Calculated properties

r2SCAN50 predicts that HgZn₂SSe₂ (space group Cmc2₁) has a calculated lowest direct bandgap of 4.320 eV.

mBEEF predicts that Rb4ZrTiBi4 (space group I222) has a calculated lowest direct bandgap of 0.393 eV.

Experiment gives SrTe (Fm-3m) at ambient pressure a smallest direct gap of 3.6 eV (optical spectroscopy). r2SCAN gives CsCl-type SrTe (space group Pm-3m) (at 3 GPa) a calculated lowest direct bandgap of 0.776 eV.

rVV10 predicts that C₃H₉ClSi (space group P2₁/m) (under +3.6% shear between [001] and [010]) has a calculated lowest direct bandgap of 5.612 eV.

HSE06 gives AuInSnTe4 (space group I-4) (on the lattice of AgInSnTe4) a calculated lowest direct bandgap of 0.931 eV and a hole effective mass m_h* harmonically averaged over directions of 0.191 m₀.

DD-PBE0 gives CsAgC2 (space group P42/mmc) a calculated lowest direct bandgap of 4.387 eV.

MN12-SX predicts that HfMg₂GeO₆ (space group R3) ([0001] axis strained uniaxially by +1.2%) has a calculated lowest direct bandgap of 5.879 eV.

HSE06+D3 gives C₆H₁₄N₄O₆ (space group P2₁/c) ((100) in-plane biaxial strain of +4.5%, no out-of-plane cell relaxation) a calculated lowest direct bandgap of 4.837 eV, an E(ε) − E(0) of 3.289 meV/atom and an average of the two in-plane principal stresses (tension taken as positive) of 1.562 GPa.

HISS gives C₁₀H₁₈Br₂N₄S₂Sn (space group P-1) (remark: doubtful: the cell's symmetry or starting geometry may have kept it from a lower structure) a calculated lowest direct bandgap of 4.935 eV and a hole effective mass m_h* harmonically averaged over directions of 2.685 m₀.

DD-PBE0 predicts that HfAu₃NaTe₄ (space group P-43m) has a calculated lowest direct bandgap of 1.379 eV.

In the lab, unstrained WSe2 (P63/mmc) shows a smallest direct gap of 1.69 eV (0 K, reflectance of the A exciton). HSE06 gives 2H-WSe2 (space group P63/mmc) (+1.12% shear strain between [11-20] and [1-100]) a calculated lowest direct bandgap of 1.929 eV.

HSE06 predicts that ScGe₂SbTe₅ (space group P3m1) (pressure: 3 GPa) has a calculated lowest direct bandgap of 0.454 eV and a hole effective mass m_h* harmonically averaged over directions of 0.072 m₀.

B3PW91 gives BaTi₂O₅ (BT2) (space group Pnma) a calculated lowest direct bandgap of 4.935 eV.

HSE06 gives ZrPbSe₃ (space group Pm-3m) a calculated lowest direct bandgap of 0.913 eV and a median optical transition energy of 2.853 eV.

As measured, PbSe0.5Te0.5 (alloy, Fm-3m) has a band gap of 0.3 eV (300 K, optical gap). B3LYP gives Pb₂SeTe (space group Cm) a calculated lowest direct bandgap of 1.640 eV and a median optical transition energy of 3.342 eV.

r2SCAN gives KAuTeSe2 (space group C2/c) a calculated lowest direct bandgap of 1.439 eV.

DD-r2SCANH gives AlSc₄AgSe₈ (space group P-42m) ([100] axis strained uniaxially by -2.4%) a calculated lowest direct bandgap of 2.886 eV.

HSE06 gives BiK₅O₅ (space group C2/m) a calculated lowest direct bandgap of 2.350 eV.

Experiment gives unstrained AgAlS2 (I-42d) a band gap of 3.13 eV (single crystal, room-temperature gap). HSE06 gives AgAlS₂ (silver thioaluminate) (space group P3m1) (under +3% shear between [1-100] and [0001]) a calculated lowest direct bandgap of 2.928 eV, a hole effective mass m_h* harmonically averaged over directions of 0.660 m₀, an E(ε) − E(0) of 1.163 meV/atom and a shear stress τ of 0.678 GPa.

LDA gives RbY2TlSe4 (space group P-6m2) a calculated lowest direct bandgap of 2.312 eV.

PBE0 predicts that GaNaCl₃Br (space group Cm) ([010] axis strained uniaxially by -3.6%) has a calculated lowest direct bandgap of 6.048 eV.

r2SCAN0 predicts that Ta₂BaSe₂S₄ (space group Cm) has a calculated lowest direct bandgap of 2.730 eV.

HSE06 predicts that PbGeTeO6 (space group P-6c2) (on the lattice of BaGeTeO6) has a calculated lowest direct bandgap of 4.200 eV.

DSH predicts that C₁₄H₈ClNO₂ (space group P2₁2₁2₁) (pressure: 3 GPa) has a calculated lowest direct bandgap of 3.603 eV.